MgZn3S3Se in R3m, Ga substituting for Zn (next to 4 S), 1 in 12 | DFT (PBEsol) (remark: doubtful: the moment doesn't fit the electron count, so bands are partly filled on this k-mesh) | calculated widest gap in the density of states around EF 1.036 eV | calculated HOMO-LUMO energy gap ΔEHL 0.000 eV
Zn₃Se₂S in Imm2, orthorhombic, Sb atom occupying a Se lattice site (Sb_Se), 25% Sb | DFT (PBE) | calculated widest gap in the density of states around EF 0.385 eV | calculated HOMO-LUMO energy gap ΔEHL 0.000 eV
Se in P3₁21, trigonal | HSE06@PBE | calculated widest gap in the density of states around EF 1.011 eV | calculated HOMO-LUMO energy gap ΔEHL 1.011 eV [measured: band gap 1.8 eV (hexagonal selenium, quoted experimental value)]
AlH3 in Pnnm | HSE06@PBE | calculated widest gap in the density of states around EF 4.227 eV | calculated HOMO-LUMO energy gap ΔEHL 4.227 eV [measured: AlH3 (R-3c): optical gap 3.72 eV (powder, UV-vis diffuse reflectance absorption edge)]
Ta2O5 in Cmmm, neutral O vacancy (site 3 of 3), 28-atom cell | DFT (LDA) | calculated widest gap in the density of states around EF 1.145 eV | calculated HOMO-LUMO energy gap ΔEHL 0.741 eV [measured: Ta2O5 (phase not stated): band gap 4.0 eV (n-type)]
RbZn₄As₃ in P4/mmm, tetragonal, Cs atom occupying a Rb lattice site (Cs_Rb), 1 in 4 | HSEsol | calculated widest gap in the density of states around EF 0.607 eV | calculated HOMO-LUMO energy gap ΔEHL 0.607 eV [measured: undoped RbZn4As3 (P4/mmm): band gap 0.58 eV (polycrystal, Arrhenius fit of intrinsic resistivity above 595 K)]
α-Si₃N₄, neutral N vacancy defect (Vac_N) (site 3 of 4), 28-atom cell | hybrid DFT (HSE06) | calculated widest gap in the density of states around EF 2.228 eV | calculated HOMO-LUMO energy gap ΔEHL 0.000 eV [measured: undoped Si3N4 (P31c): optical gap 5.6 eV (powder, diffuse reflectance edge)]
skutterudite CoSb₃ | r2SCAN0 | calculated widest gap in the density of states around EF 1.633 eV | calculated HOMO-LUMO energy gap ΔEHL 1.633 eV [measured: band gap 0.2 eV (skutterudite, approximate)]